Computed values

We ran GGA-PBEsol on CuSiAsS in R3m (remark: without LO-TO splitting) and found that its highest optical phonon frequency at Γ is 548 cm-1.

When CaAg3Ge in P4mm is calculated with HSE06 (remark: without LO-TO splitting), the highest optical phonon frequency at Γ is 205 cm-1.

We ran LDA on ZrMo2O8 in Pmn21 (+1.6% biaxial strain in the (001) plane) and found that its computed energy gap is 3.18 eV.

When marshite (CuI) is calculated with PET-OMAD-S+D3(BJ) (machine-learned potential), the volume is 25.4 A^3/atom. Experiment gives it a volume of 27.74 Å³/atom (diffraction).

We ran GGA-PBEsol on GaCuSe$_2$ in I$\bar{4}$2m and found that its volume is 23.0 A^3/atom. Measurements on GaCuSe2 (I-42d) find a volume of 21.76 Å³/atom (293 K, diffraction).

When MnPdLaGe$_2$ in I$\bar{4}$m2 is calculated with HSE06, the volume is 19.7 A^3/atom.

When TiSrSb in I4/mmm is calculated with revTPSS (remark: doubtful: it includes the strain energy of another functional's geometry), the enthalpy of formation is -0.61 eV per atom.

When Zn$_3$Ti$_2$Hf in P$\bar{3}$m1 is calculated with LDA, the DOS near E$_F$ (about ±0.2 eV) is 0.396 states/eV per atom.

When Hf$_3$SSe$_4$Te in P3m1 (uniaxial strain ε = +0.5% along [11$\bar{2}$0]) is calculated with LAK, the DOS near E$_F$ (about ±0.2 eV) is 0.138 states/eV per atom.

When AuPtSr$_2$ in P4/mmm is calculated with HISS, the volume is 26.6 A^3/atom.

When HfV3N2 in Amm2 is calculated with GGA-PBEsol (remark: without LO-TO splitting), the highest optical phonon frequency at Γ is 646 cm-1.

When AgNO$_3$ in R$\bar{3}$c (+4.5% shear, axes [0001] and [11$\bar{2}$0]) is calculated with r2SCAN+D4, the mean high-frequency relative permittivity is 3.478 and the long-wavelength refractive index n$_∞$ averaged over polarisation directions is 1.865. In experiments on unstrained AgNO3 (Pbca), the refractive index is 1.744 (293 K).